Simulation summary

## In4GaAl3Sb8 in Fmm2, #42, neutral In on the Al site (site 1 of 2), 32-atom supercell
HSE12 results
calculated widest gap near the Fermi level: 1.135 eV
calculated gap between filled and empty levels: 1.135 eV

## Na3ScF6 in P21/c, Cd substituting for Sc, 1 in 4
hybrid DFT (HSE06) results
calculated widest gap near the Fermi level: 6.956 eV
calculated gap between filled and empty levels: 0.567 eV
net spin moment of the cell: 1 μB
largest spin moment on one atom: 0.250 μB

## elpasolite Cs2NaBiCl6, neutral Cs vacancy, 30-atom supercell
r2SCANh results
calculated widest gap near the Fermi level: 4.320 eV
calculated gap between filled and empty levels: 0.000 eV
net spin moment of the cell: 1 μB
largest spin moment on one atom: 0.074 μB
measured: undoped Cs2NaBiCl6 (Fm-3m): optical gap 3.1 eV (powder, diffuse reflectance)

## K2CaHfSe4 in P2/m, Rb substituting for K (site 2 of 2), 1 in 8
DFT (PBEsol) results
calculated widest gap near the Fermi level: 0.816 eV
calculated gap between filled and empty levels: 0.816 eV